First-principles data

[rev-vdW-DF2] orthorhombic In₂AlPAs₂ (space group Imm2, no. 44), sheared by +3% between the [010] and [001] axes (remark: doubtful: the gap is so narrow that the bands may be inverted): reciprocal of the direction-averaged inverse hole effective mass = 0.066 mₑ
[optB88-vdW] tetragonal ordered BaZr₀.₅Ti₀.₅O₃ (space group P4/mmm, no. 123), -1.5% uniaxial deformation along [110] (remark: doubtful): reciprocal of the direction-averaged inverse hole effective mass = 1.207 mₑ
[WC] tetragonal Na₃NbO₈ (space group I4̄2m, no. 121) (remark: doubtful): reciprocal of the direction-averaged inverse hole effective mass = 5.636 mₑ
[GFN1-xTB (tight binding)] hexagonal tungsten(IV) sulfide (space group P6₃/mmc, no. 194), -1.2% uniaxial deformation along [112̄0]: reciprocal of the direction-averaged inverse hole effective mass = 0.657 mₑ, strain energy per atom = 1.567 meV/atom, σ (uniaxial, tension positive) = -2.481 GPa; vs measured: WS2 (single-layer 2H, P63/mmc): hole mass 0.45 m_e (monolayer, doped, 85 K, ARPES)
[revPBE] orthorhombic Zn₂Cd₄SeTe₅ (space group Pmm2, no. 25): reciprocal of the direction-averaged inverse hole effective mass = 0.185 mₑ
[DFT-LDA] W4SeTe7 (space group P3m1): reciprocal of the direction-averaged inverse hole effective mass = 1.169 mₑ
[DFT-LDA] tetragonal magnesium chromite (space group I4₁/amd, no. 141), (001) biaxial strain, ε = +3%: reciprocal of the direction-averaged inverse hole effective mass = 2.264 mₑ, largest local magnetic moment (spin contribution) = 2.925 Bohr magnetons; vs measured: unstrained MgCr2O4 (I41/amd): ordered moment 2.08 μB (for Cr, neutron diffraction)
[WC] rhombohedral scandium orthoaluminate (space group R3c, no. 161): reciprocal of the direction-averaged inverse hole effective mass = 1.085 mₑ
[PBEsol+D3(BJ)] hexagonal Cs₃ClBr₂ (space group P6̄m2, no. 187) (remark: doubtful): reciprocal of the direction-averaged inverse hole effective mass = 2.422 mₑ
[MS2] orthorhombic BaPbSn₂O₆ (space group Pmm2, no. 25) (remark: doubtful): reciprocal of the direction-averaged inverse hole effective mass = 1.240 mₑ
[DFT (PBE)] MgZn4O5 (space group R3m), at 20 GPa: reciprocal of the direction-averaged inverse hole effective mass = 0.611 mₑ
[r2SCAN meta-GGA] GaAl4P5 (space group R3m): reciprocal of the direction-averaged inverse hole effective mass = 0.341 mₑ